Computed values

When MgInS2I [P2/m] is calculated with PET-MAD-S 1.6 (machine-learned potential) (remark: without LO-TO splitting), the ω_max(Γ) is 354 cm^-1.
We ran PBE on trigonal HgZnS₂ [P3m1, trigonal] ([0001] axis strained uniaxially by +1.6%) and found that its mean lateral strain ε_lat is -0.488 %.
We ran LAK on PdCoSi4 [R-3m] (at 16 GPa) (remark: doubtful: it relaxed to a cell whose proportions differ from the given one's by over 8%) and found that its mean atomic volume is 13.3 Å3/atom.
When orthorhombic CoNi₂Si₆ [Immm, orthorhombic] (P = 2.5 GPa) is calculated with LAK, the electronic DOS in a window of about ±0.2 eV centered on the Fermi energy is 0.117 states/eV per atom.
When rhombohedral Zr₃Te₂S [R32, rhombohedral] (+1.6% biaxial strain in (0001), no Poisson relaxation) is calculated with PBE, the energy relative to the unstrained structure is 6.508 meV/atom and the mean in-plane stress σ∥ (positive = tensile) is 3.178 GPa.
When monoclinic Bi₄Te₃SSe₂ [Pm, monoclinic] ([001] axis strained uniaxially by -3%) is calculated with PBE+D3(BJ), the mean atomic volume is 30.0 Å3/atom.
We ran PET-OMat-S (machine-learned potential) on hexagonal ZrMn₆Al₃As₃ [P6̄m2, hexagonal] ((0001) biaxial strain, ε = +4.5%) and found that its mean atomic volume is 15.3 Å3/atom.
We ran SevenNet-l3i5 (machine-learned potential) on monoclinic RhCoAu₂ [C2/m, monoclinic] and found that its lowest Γ-point phonon frequency excluding acoustic modes (imaginary reported as negative) is 54.68 cm^-1.
We ran rev-vdW-DF2 on trigonal HfVS₄ [P3̄m1, trigonal] ((0001) biaxial strain, ε = -3.6%) and found that its near-EF spin polarization is 15.75 % and its mean in-plane stress σ∥ (positive = tensile) is -6.071 GPa.
We ran GFN1-xTB (tight binding) on hexagonal zirconium disulfide [P6₃/mmc, hexagonal] (remark: doubtful: it relaxed to a cell whose proportions differ from the given one's by over 8%) and found that its mean atomic volume is 21.2 Å3/atom.
When an ultrathin sheet of GaSbSe₃ is calculated with PBEsol (remark: doubtful), the electron affinity is 4.58 eV.
We ran PBEsol on HfTi3Si4 [Pm] (-0.5% biaxial strain in the (001) plane) and found that its longest Ti bond length in the first coordination shell is 2.818 Å and its strain perpendicular to the (001) plane is 0.444 %.
We ran PBE on orthorhombic Fe₇Pd [Cmmm, orthorhombic] and found that its mean atomic volume is 12.2 Å3/atom.
We ran PBEsol on Ga4Al4P3As5 [Pm] (+1.6% uniaxial strain along [010], other dimensions held) and found that its ⟨dNN⟩ is 2.408 Å, its shortest P nearest-neighbour distance is 2.372 Å and its longest P bond length in the first coordination shell is 2.409 Å.
When orthorhombic Ru₇Co [Pmmm, orthorhombic] is calculated with r2SCAN, the net spin moment is 0.27 μB/atom.
We ran PBE on Ca2TaSnO6 [P4/mmm] (at 5 GPa) and found that its electronic DOS in a window of about ±0.2 eV centered on the Fermi energy is 0.393 states/eV per atom.
We ran PET-MAD-S 1.6 (machine-learned potential) on monoclinic BaHg₂Si₂Se₇ [Pc, monoclinic] ((001) biaxial strain, ε = +1%) and found that its energy relative to the unstrained structure is 0.566 meV/atom and its mean in-plane stress σ∥ (positive = tensile) is 0.300 GPa.
When tetragonal Pb₂SnZrO₆ [P4/mmm, tetragonal] is calculated with PBEsol (remark: doubtful), the direction-averaged hole mass mh (harmonic mean) is 0.507 m_e.
We ran PBEsol on rhombohedral Sr₄PtO₆ [R3̄c, rhombohedral] (uniaxial ε_[11̄00] = +2%, ε⊥ = 0) and found that its energy relative to the unstrained structure is 2.533 meV/atom and its uniaxial stress (+ tensile, − compressive) is 3.016 GPa.
We ran Tersoff (force field) on SiGe7 [P3m1] (-4.5% uniaxial strain along [0001]) and found that its lowest Γ-point phonon frequency excluding acoustic modes (imaginary reported as negative) is 68.93 cm^-1.
We ran PBE+U on CdCrO3 [Pnma] and found that its ΔHf is -1.75 eV atom⁻¹.
We ran optB88-vdW on TiTaAl2 [Amm2] and found that its electronic DOS in a window of about ±0.4 eV centered on the Fermi energy is 0.643 states/eV per atom.
We ran r²SCAN+rVV10 on HgMn3S4 [P-3m1] (at 1.5 GPa) and found that its electronic DOS in a window of about ±0.2 eV centered on the Fermi energy is 0.416 states/eV per atom, its near-EF spin polarization is 69.84 % and its largest single-site spin moment (m_max) is 3.792 Bohr magnetons.
We ran SCAN on hexagonal RbAu₄In₆ [P6̄m2, hexagonal] (remark: doubtful: it includes the strain energy of another functional's geometry) and found that its ΔHf is -0.39 eV atom⁻¹.
When hexagonal CaEu₂Ga₃Si₃ [P6₃/mmc, hexagonal] is calculated with PBE+U, the net spin moment is 1.58 μB/atom.
We ran PET-MAD-S 1.6 (machine-learned potential) on In5GaAs5Sb [P3m1] and found that its bulk modulus is 54 GPa.
When PbVNAs [P3m1] is calculated with rev-vdW-DF2, the net spin moment is 0.26 μB/atom.
We ran PBEsol on CsRbPb2Sn2O7 [P3] (+1% uniaxial strain along [1-100]) (remark: doubtful: the cells may differ in a second way, such as a distortion that only some of them made, so their differences needn't come from the stated change) and found that its mean atomic volume is 22.0 Å3/atom.
When cubic HfV [Pm3̄m, cubic] is calculated with MACE-MPA-0 (machine-learned potential) (remark: not the ground state), the mean atomic volume is 18.1 Å3/atom.
We ran rigid-ion Morse (force field) on ZrSiO4 [Cmmm] and found that its mean atomic volume is 10.5 Å3/atom. In experiments on ZrSiO4 (I41/amd), the volume is 10.86 Å³/atom (diffraction).
We ran rev-vdW-DF2 on BeSiAs2 [P-6m2] and found that its crystallographic density Dx is 4.321 g/cc.
When alpha-quartz silica [P3₁21, trigonal] is calculated with PET-OMat-S+D3(BJ) (machine-learned potential), the mean atomic volume is 12.6 Å3/atom. In experiments on it, the volume is 12.58 Å³/atom (298 K, diffraction).